Calculations on AlGa2N3 (P-3m1) (at 8 GPa) with HSE06@PBE yield a theoretical smallest direct gap of 3.964 eV. Measurements on AlGa2N3 (alloy, P63mc) find a band gap of 4.09 eV (film, photoluminescence peak).

With r2SCAN+D3(BJ), we obtain for ordered AlP0.75As0.25 (Cm) a longitudinal wave speed cL in a polycrystal of 7.533 km/s, a S-wave velocity of the polycrystalline material of 4.271 km/s and a Debye temperature from elastic constants of 513.7 K.

With LAK, we obtain for delta2-MoN a formation enthalpy of -0.39 eV/atom. In the lab, MoN (phase not stated) shows a formation enthalpy of -17 kcal/mol, or -0.369 eV/atom.

Calculations on Zr7C3N4 (C2/m) (-1.6% biaxial strain in the (001) plane) with DFT (PBEsol) yield a density of states within about 0.4 eV of the Fermi energy of 0.264 states/eV per atom.

With DFT (PBEsol), we obtain for a 2D sheet of Ge2PBr an a-axis lattice constant of 3.729 Å, a lattice parameter b of 4.421 Å, a mean NN distance of 2.480 Å, a distance between the outermost atomic planes of 8.470 Å, a shortest bond length from Br to its first coordination sphere of 2.659 Å and a longest center-to-vertex distance in the Br coordination polyhedron of 2.659 Å.

Calculations on Fe4GaAlB4 (Cmmm) with MACE-MPA-0 (machine-learned potential) yield a formation enthalpy of -0.34 eV/atom.

With DFT (PBE), we obtain for GaAgSr2O4 (P4/mmm) a density of 5.506 g cm⁻³, a mean NN distance of 2.146 Å, an a-axis lattice constant of 3.842 Å, a lattice parameter c of 8.516 Å and an average nearest-neighbor distance at the 6-coordinate Ga site of 2.017 Å.

With SCAN, we obtain for TaPb2ScO6 (P4/mmm) (started as Pmmm) a theoretical smallest direct gap of 2.471 eV.